Computed values

| crystal | symmetry | case | method | remark | result | experiment |
|---|---|---|---|---|---|---|
| TaV2C2 | Cmc21 | - | DFT (LDA) | - | density of states within about 0.2 eV of the Fermi level 0.455 states/eV per atom | - |
| B1 yttrium monoselenide | - | ε_[001] = -0.8%, uniaxial | SOGGA | - | volume 23 Å³ per atom | unstrained YSe (Fm-3m): volume = 23.76 Å³/atom (diffraction) |
| Ti2Co4GaAl | P4/mmm | ordered P4/mmm structure with 33% unlike-atom pairs | DFT-PBEsol | - | density of states within about 0.4 eV of the Fermi level 0.736 states/eV per atom; energy relative to the P4/mmm order with 100% unlike pairs 89.93 meV/atom | - |
| CrRu5Si4 | P4/mmm | - | DFT-PBEsol | not the ground state | density of states within about 0.2 eV of the Fermi level 0.414 states/eV per atom; shear modulus (Hill average) 124.7 GPa; Young's modulus (Hill average) 319.5 GPa; elastic constant C11 445.5 GPa; elastic constant C12 80.96 GPa; elastic constant C13 177.6 GPa | - |
| ordered Mg0.75Cd0.25F2 | Cmmm | (100)-plane biaxial strain: +1.5% | DFT (LDA) | - | volume 12 Å³ per atom | - |
| Sn2Ge2SeTe3 | Pm | - | r2SCAN0 | - | calculated band gap 1.5 eV | - |
| chalcopyrite AGS | I-42d | (110)-plane biaxial strain: +0.8% | DFT-PBEsol | - | calculated smallest direct gap 0.923 eV | unstrained AgGaS2 (chalcopyrite, I-42d): band gap = 2.7 eV (298 K) |
| La3RuSn | Pm-3m | pressure: 1 GPa | DFT-HSE06 | - | calculated band gap 0.0 eV | - |
| HfRhPtZn | I-4m2 | - | rSCAN | doubtful: it includes the strain energy of another functional's geometry | formation energy -0.9 eV per atom | - |
| CdGePAs | Pc | - | SCAN+rVV10 | doubtful: it includes the strain energy of another functional's geometry | energy relative to the Cc order 1.768 meV/atom | - |
| C42H24N16O2 | P-1 | - | rVV10 | - | volume 11 Å³ per atom | volume = 10.69 Å³/atom (200 K, diffraction) |
| NiAsO2 | P1 | FM state | mBEEF | - | largest spin moment on one atom 1.623 μB | - |
| BaCaSbH | P63mc | - | DFT-PBEsol | - | elastic Debye temperature 194.6 K | - |
| MoRh6Ga | P4/mmm | ε_[100] = +2.4%, uniaxial | DFT-PBEsol | - | density of states within about 0.2 eV of the Fermi level 0.695 states/eV per atom; energy relative to the unstrained cell 8.913 meV/atom; uniaxial stress, positive in tension 8.314 GPa | - |
| Cs4Mg2Cd2Sb3P | Fmm2 | pressure: 1.5 GPa | PBE0 | - | calculated smallest direct gap 1.670 eV | - |
| Hf4Mo | R-3m | - | WC | - | elastic constant C33 241.2 GPa; elastic constant C44 42.72 GPa; Poisson's ratio (Hill average) 0.331; longitudinal speed of sound in a polycrystal 3.876 km/s; transverse speed of sound in a polycrystal 1.949 km/s; elastic Debye temperature 239.8 K | - |
| CrP2Se6 | R3 | (0001)-plane biaxial strain: +1.5% | GAM | - | net magnetic moment 0.2 μB per atom | - |
| MoAg | R-3m | - | rSCAN | - | density of states within about 0.2 eV of the Fermi level 0.741 states/eV per atom; mean Fermi velocity 6.158 10⁵ m/s | - |
| MnPd5As | P4/mmm | 120° spin spiral | DFT-PBEsol | doubtful | energy relative to the parallel start 88.82 meV per Mn atom | - |
| ordered In0.25Al0.75As | I4/mmm | - | DFT-r2SCAN | - | volume 20 Å³ per atom | - |
| Sc2Ni4AlSi3 | P-4m2 | [110], [001] shear strain component = +3.38% | MS-PBEl | - | density of states within about 0.2 eV of the Fermi level 0.552 states/eV per atom | - |
| LiMnIrO6 | P312 | - | vdW-DF2 | doubtful | net magnetic moment 0.2 μB per atom | - |
| C20H19NO4 | P-1 | - | rVV10 | - | volume 9 Å³ per atom | volume = 9.79 Å³/atom (173 K, diffraction) |
| Ti4Al3 | P6/mmm | +1% uniaxial strain along [11-20] | DFT-PBEsol | - | density of states within about 0.2 eV of the Fermi level 0.598 states/eV per atom; energy relative to the unstrained cell 1.207 meV/atom; uniaxial stress, positive in tension 2.389 GPa | - |